According to LDA, monoclinic Y4Te3Se2S2 (C2, monoclinic) (remark: doubtful: it includes the strain energy of another functional's geometry) has an energy of mixing from Y4Te3S4 and Y4Te3Se4 in the C2/m structure of 13.02 meV/atom.
At the r2SCAN level, Ni2AuGa (P4/mmm) (-2.4% biaxial strain in the (001) plane) shows a lowest optical phonon at the zone centre (negative if imaginary) of 91.03 cm⁻¹.
At the r2SCAN level, NbPtCu4 (F-43m) (-0.8% biaxial strain in the (110) plane) shows a density of 11.78 g/cm³, a mean distance to the nearest neighbour of 2.507 Å, a shortest distance from Pt to its first shell of neighbours of 2.779 Å, a longest distance from Pt to its first shell of neighbours of 2.935 Å and a strain normal to the (110) plane of 0.715 %.
At the PBEsol+D3(BJ) level, trigonal SrAlSnH (P3m1, trigonal) shows a computed smallest direct gap of 1.213 eV.
At the r2SCAN level, Rb3NbSe3Te (R3m) shows a volume of 37.9 Å³ per atom.
At the r2SCAN level, monoclinic MgY2F8 (C2/m, monoclinic) (uniaxial [010] strain of +3%, laterally clamped) shows a computed smallest direct gap of 8.111 eV.
At the r2SCAN level, majindeite (Mg2Mo3O8) (remark: doubtful: the cells may differ in a second way, such as a distortion that only some of them made, so their differences needn't come from the stated change; without LO-TO splitting) shows a highest zone-center phonon frequency of 857 cm⁻¹.
At the r2SCAN+D4 level, trigonal CsLiCdO2 (P3m1, trigonal) shows a hole mass (harmonic mean over directions) of 1.484 m_e.
According to r2SCAN, orthorhombic NaAgSe (Cmme, orthorhombic) (remark: doubtful: it relaxed to a cell whose proportions differ from the given one's by over 8%) has a hole mass (harmonic mean over directions) of 1.105 m_e.
According to PBEsol, tetragonal ZrGa2Si (P4/mmm, tetragonal) (lattice parameters set to ZrGa2Al values) has a density of states within about 0.2 eV of the Fermi level of 0.505 states/eV per atom, a Drude plasma energy (mean over directions) of 7.038 eV, a Drude plasma energy (in the basal plane) of 6.904 eV, a Drude plasma energy (along c) of 7.297 eV, a resistivity times mean free path, ρλ (mean over directions) of 8.936 10⁻¹⁶ Ω m² and a resistivity times mean free path, ρλ (in the basal plane) of 9.189 10⁻¹⁶ Ω m².
According to r2SCAN+D3(BJ), Cs2Ag2SiC3 (Pmm2) (remark: doubtful) has a hole mass (harmonic mean over directions) of 1.376 m_e.
As measured, SrNbO3 (Pnma) has a volume of 13.07 Å³/atom (diffraction). At the SevenNet-0 (machine-learned potential) level, tetragonal perovskite SrNbO3 (I4/mcm, tetragonal) shows a volume of 13.6 Å³ per atom.
At the TM level, tetragonal AgZn2AlS4 (I-42m, tetragonal) shows a computed band gap of 2.03 eV.
According to PBEsol, monoclinic Ag2PbSiS2Se2 (C2, monoclinic) has a volume of 22.8 Å³ per atom.
At the r2SCAN level, orthorhombic Ta3W2Mo (Cmmm, orthorhombic) shows a volume of 16.8 Å³ per atom.
At the r2SCAN level, Ba2Sb2O2Te3 (C2/m) (remark: doubtful) shows a mean electronic relative permittivity of 12.20 and a long-wavelength refractive index (mean over directions) of 3.493.
According to HSE06, NaZr2BiTe2 (R-3m) has a lowest optical phonon at the zone centre (negative if imaginary) of 71.92 cm⁻¹.
According to PBEsol, tetragonal ordered Ti3ZnAl0.5In1.5 (I4mm, tetragonal) has a volume of 16.8 Å³ per atom.
Experiment gives La2O3 (P-3m1) an electronic permittivity of 4 (from refractive index squared). Experiment gives La2O3 (phase not stated) a refractive index of 1.88 (at 525 nm, approximate, for 500-550 nm). At the r2SCAN level, tetragonal lanthanum oxide (P42/mcm, tetragonal) shows a mean electronic relative permittivity of 4.194 and a long-wavelength refractive index (mean over directions) of 2.048.
According to r2SCAN, trigonal Pd2In3 (P-3m1, trigonal) (uniaxial [11-20] strain of +2%, laterally clamped) has a mean distance to the nearest neighbour of 2.762 Å, a shortest distance from In to its first shell of neighbours of 2.761 Å and a longest distance from In to its first shell of neighbours of 3.325 Å.
According to LDA, tetragonal CuHg2GaSe4 (I-4, tetragonal) (shear strain of +2.25% between the [110] and [001] directions) has an energy relative to the unstrained cell of 1.148 meV/atom and a shear stress of 0.684 GPa.
According to r2SCAN, PdPtSn2 (Pmn21) has a density of states within about 0.4 eV of the Fermi level of 0.264 states/eV per atom, a highest zone-centre vibration of the computed cell of 190.7 cm⁻¹ and an energy of mixing from PdSn and PtSn in the Pnma structure of -14.60 meV/atom.
At the r2SCAN level, tetragonal Ga4NAs2Sb (I-42m, tetragonal) (at p = 0.5 GPa) shows a lattice constant a of 5.509 Å, a lattice constant c of 10.70 Å, a density of 5.774 g/cm³ and a mean distance to the nearest neighbour of 2.191 Å.
At the HSE06 level, cubic AuGa7 (Fm-3m, cubic) shows a volume of 18.1 Å³ per atom.
According to HSE06, AgCd2GaTe4 (I-42m) (+1% biaxial strain in the (001) plane, other dimensions held) (remark: without LO-TO splitting) has a highest zone-center phonon frequency of 192 cm⁻¹.
According to r2SCAN, LaTiGaGe2 (I-4m2) has a volume of 20.3 Å³ per atom.
According to HSE06, orthorhombic LaAg (Cmcm, orthorhombic) (remark: without LO-TO splitting) has a highest zone-center phonon frequency of 115 cm⁻¹.
According to SevenNet-l3i5 (machine-learned potential), Mg2Cd4TeSSe4 (C2/m) (-0.75% biaxial strain in the (001) plane) has a volume of 23.1 Å³ per atom.
At the PBEsol level, tetragonal Mg4AuTl (I422, tetragonal) shows a volume of 22.0 Å³ per atom.
At the r2SCAN level, tetragonal LiBaSeH (P4/nmm, tetragonal) (remark: without LO-TO splitting) shows a highest zone-center phonon frequency of 661 cm⁻¹.
At the PBEsol level, AuInSn (P2/m) shows a mean distance from the Au site to its 11 nearest neighbours of 3.016 Å.
At the SCAN level, tetragonal HgP2 (I4122, tetragonal) (remark: doubtful: it includes the strain energy of another functional's geometry) shows a formation energy of 0.03 eV per atom.